Calculations on BaAl2SnO6 (P21/c) (at 2.5 GPa) with rigid-ion Morse (force field) yield a volume of 12.7 Å³ per atom.
With HSE06 hybrid DFT, we obtain for tetragonal InTe (I4/mcm) (-2.4% biaxial strain in the (100) plane) a volume of 32.1 Å³ per atom. As measured, unstrained InTe (Fm-3m) has a volume of 29.22 Å³/atom (diffraction).
Calculations on the Sc-Pt-In compound ScPt<sub>5</sub>In<sub>2</sub> (I4/mmm) (+1.5% biaxial strain in the (001) plane) with r2SCAN meta-GGA yield a volume of 16.9 Å³ per atom.
With GGA-PBEsol, we obtain for Ba<sub>2</sub>ZnAsBi (P2<sub>1</sub>/m) a volume of 34.7 Å³ per atom.
With HSE06 hybrid DFT, we obtain for the La-Li-Al compound LaLi<sub>3</sub>Al<sub>2</sub> (P6/mmm) a volume of 21.1 Å³ per atom.
Calculations on AlIn<sub>3</sub>P<sub>2</sub>Sb<sub>2</sub> (Pm) with SevenNet-l3i5 (machine-learned potential) yield a volume of 29.6 Å³ per atom.
Calculations on the Nb-Ga compound Nb<sub>2</sub>Ga<sub>3</sub> (Cmcm) with GGA-PBEsol yield a volume of 16.1 Å³ per atom.
With GGA-PBEsol, we obtain for Y2Zr2Se3S3 (Pm) a volume of 24.5 Å³ per atom.
With Stillinger-Weber (force field), we obtain for CdHgS<sub>2</sub> (cadmium mercury sulfide) (R3m) (+0.75% biaxial strain in the (10-10) plane) a volume of 25.2 Å³ per atom.
Calculations on the Zr-Ir-Co compound Zr<sub>3</sub>IrCo<sub>2</sub> (P-3m1) with SevenNet-l3i5 (machine-learned potential) (remark: not the ground state) yield a volume of 17.0 Å³ per atom.
Calculations on Ni5AlSe2 (I4/mmm) with rev-vdW-DF2 yield a volume of 14.5 Å³ per atom.
With r2SCAN+D3(BJ), we obtain for molybdenum diselenide (P2<sub>1</sub>/m) (-1.2% biaxial strain in the (001) plane) a volume of 21.0 Å³ per atom.
Calculations on D8m pentatungsten trisilicide (at 12 GPa) with HSEsol yield a volume of 13.5 Å³ per atom.
Calculations on Al3Te2Se2 (C2/m) (-0.75% biaxial strain in the (100) plane) with WC yield a volume of 23.3 Å³ per atom.
With GGA-PBEsol, we obtain for In<sub>7</sub>N<sub>3</sub>Sb<sub>2</sub>As<sub>2</sub> (P1) (at 1 GPa) a volume of 22.7 Å³ per atom.
Calculations on K3NaNb4O12 (Im-3m) (-1.2% biaxial strain in the (111) plane) with r2SCAN meta-GGA yield a volume of 12.5 Å³ per atom.
Calculations on manganese aluminum (P4/mmm) (-1.5% uniaxial strain along [110]) with GGA-PBEsol yield a volume of 12.7 Å³ per atom.
With rigid-ion Morse (force field), we obtain for GeSiO<sub>4</sub> (P-42<sub>1</sub>m) a volume of 8.9 Å³ per atom.
With GGA-PBEsol, we obtain for K6Fe2O5 (Cm) (-0.8% uniaxial strain along [001]) a volume of 19.4 Å³ per atom.
Calculations on NaTlMnH<sub>6</sub> (sodium thallium manganese hydride) (F-43m) with WC (remark: not the ground state) yield a volume of 11.7 Å³ per atom.
With AM05, we obtain for the Mn-Co-Pt-Ni compound Mn<sub>3</sub>CoPtNi (P4mm) a volume of 12.5 Å³ per atom.
With HSE06 hybrid DFT, we obtain for the Ti-Ta-Al compound Ti<sub>6</sub>TaAl<sub>5</sub> (Cmmm) a volume of 16.2 Å³ per atom.
With r2SCAN+rVV10, we obtain for Pb<sub>4</sub>SiC<sub>5</sub> (R3m) a volume of 17.8 Å³ per atom.
Calculations on HgLi<sub>2</sub>SiS<sub>2</sub>Se<sub>2</sub> (Fmm2) with PBEsol+D3 yield a volume of 21.3 Å³ per atom.
Calculations on the Ir-Cu-Al compound IrCu<sub>3</sub>Al<sub>3</sub> (R3m) with GGA-PBEsol yield a volume of 13.4 Å³ per atom.
With HSE06 hybrid DFT, we obtain for MgZr<sub>4</sub>N<sub>5</sub> (magnesium zirconium nitride) (Immm) a volume of 11.6 Å³ per atom.
With r2SCAN meta-GGA, we obtain for NbBaSbO<sub>6</sub> (P312) a volume of 15.8 Å³ per atom.
Calculations on Ag<sub>2</sub>CuSnTe<sub>4</sub> (silver copper tin telluride) (Fmm2) with PET-OMat-S (machine-learned potential) yield a volume of 31.6 Å³ per atom.
Calculations on the W-Ni compound WNi<sub>7</sub> (Fm-3m) with EAM (force field) yield a volume of 11.4 Å³ per atom.
With r2SCAN+rVV10, we obtain for C<sub>2</sub>H<sub>12</sub>F<sub>6</sub>N<sub>6</sub>Ti (C2/m) (+1.2% biaxial strain in the (001) plane) a volume of 9.4 Å³ per atom.
Calculations on indium (P6<sub>3</sub>/mmc) with PET-OMAD-S (machine-learned potential) yield a volume of 25.6 Å³ per atom. As measured, In (I4/mmm) has a volume of 26.14 Å³/atom (diffraction).
With PET-MAD-S 1.6+D3(BJ) (machine-learned potential), we obtain for wurtzite mercuric telluride a volume of 34.9 Å³ per atom. In experiments on HgTe (F-43m), the volume is 33.85 Å³/atom (diffraction).